Computed values

Compound & Space group & Case & Method & Remark & Theoretical electronic band gap [eV] & expt. \\
\hline
CsCl-type RuSi & - & -3.6% uniaxial strain along [111] & GGA-PBEsol & - & 0.00 & unstrained RuSi (P213): band gap 0.31 eV (activated resistivity) \\
ScZn$_{2}$GaAl & Imm2 & - & HSE & - & 0.00 & - \\
Cd$_{2}$SeS & P$\bar{4}$m2 & 4 + 4 superlattice & AM05 & - & 0.71 & - \\
Ag$_{2}$ZnSiSSe$_{3}$ & Cm & - & r²SCANh & - & 1.59 & - \\
Cd$_{2}$Ge$_{2}$AsP$_{3}$ & C2 & - & DD-r²SCANH & - & 1.35 & - \\
Ag$_{2}$HgGeSe$_{2}$Te$_{2}$ & Fmm2 & - & r²SCAN & - & 0.00 & - \\
Zn$_{3}$PI$_{3}$ & Pm & - & B1WC & - & 2.93 & - \\
Rh$_{3}$PtGa$_{2}$ & P2/m & +3% biaxial strain in the (001) plane & TM & - & 0.00 & - \\
AgMgZn$_{4}$ & P$\bar{6}$ & - & HSE & - & 0.00 & - \\
Th$_{2}$N$_{2}$BrCl & P4mm & - & HSE & - & 3.72 & - \\
TiNiGe & Pnma & - & HSE & - & 0.00 & - \\
PtNiGeSi & Pmm2 & at 7.5 GPa & HSE & - & 0.00 & - \\
HfTiO$_{4}$ & I4$_{1}$/amd & on the lattice of HfSiO4 & HSE & - & 5.79 & HfTiO4 (orthorhombic, Pbcn): optical gap 3.42 eV (film, annealed, indirect allowed transition, XPS Hf:Ti 0.38:0.62, optical absorption) \\
vacancy-ordered double perovskite K$_{2}$RuBr$_{6}$ & - & - & PBEsol+DMFT & - & 0.32 & - \\
CdAsP & P3m1 & - & HISS & - & 0.00 & - \\
Sr2CdO3 & I4/mmm & - & GGA-PBEsol & - & 1.52 & - \\
AlTlSb$_{2}$ & I$\bar{4}$2d & - & HSE03 & - & 0.20 & - \\
Ti$_{2}$Cr & Cmcm & - & HISS & - & 0.00 & - \\
Sr$_{2}$Mg$_{3}$O$_{5}$ & Immm & +1.6% uniaxial strain along [001], other dimensions held & rVV10 & - & 1.71 & - \\
Ag$_{2}$Al & I4/mmm & - & HSE & - & 0.00 & - \\
Ca6SeS4 & C2/m & - & GGA-PBEsol & doubtful: the gap is so narrow that the bands may be crossed or inverted & 0.10 & - \\
W$_{3}$Mo & Pm$\bar{3}$n & - & HSE & - & 0.00 & - \\
As2S3 & C2/m & on the lattice of As2Se3 & HSE06+D3(BJ) & - & 1.07 & unstrained As2S3 (amorphous, glass): band gap 2.4 eV (approximate value) \\
AgBiSTe & R3m & - & GGA-PBEsol & - & 0.25 & - \\
Zn$_{7}$Se$_{2}$Te$_{5}$ & R3m & - & r²SCAN & - & 1.06 & - \\
Ir$_{2}$Si$_{3}$ & P6$_{3}$/mmc & - & LDA & - & 0.00 & - \\
InAl$_{4}$P$_{4}$N & R3m & - & vdW-DF-C09 & - & 0.00 & - \\
RbIn$_{2}$BiI$_{6}$ & R3 & - & HISS & - & 2.61 & - \\
MnFeAuAl$_{3}$ & I4/mmm & - & HSE & doubtful: it relaxed to a cell whose proportions differ from the given one's by over 8% & 0.00 & - \\
CaPbF$_{6}$ & Fm$\bar{3}$m & - & HISS & doubtful: the k-points may have missed a band edge, or a crossing of bands & 7.10 & - \\
InSbS$_{3}$ & Cmc2$_{1}$ & +2.4% uniaxial strain along [010], other dimensions held & HSE06+D3(BJ) & - & 1.08 & - \\
In3NAs2 & P3m1 & -1% biaxial strain in the (10-10) plane & SCAN & - & 0.00 & - \\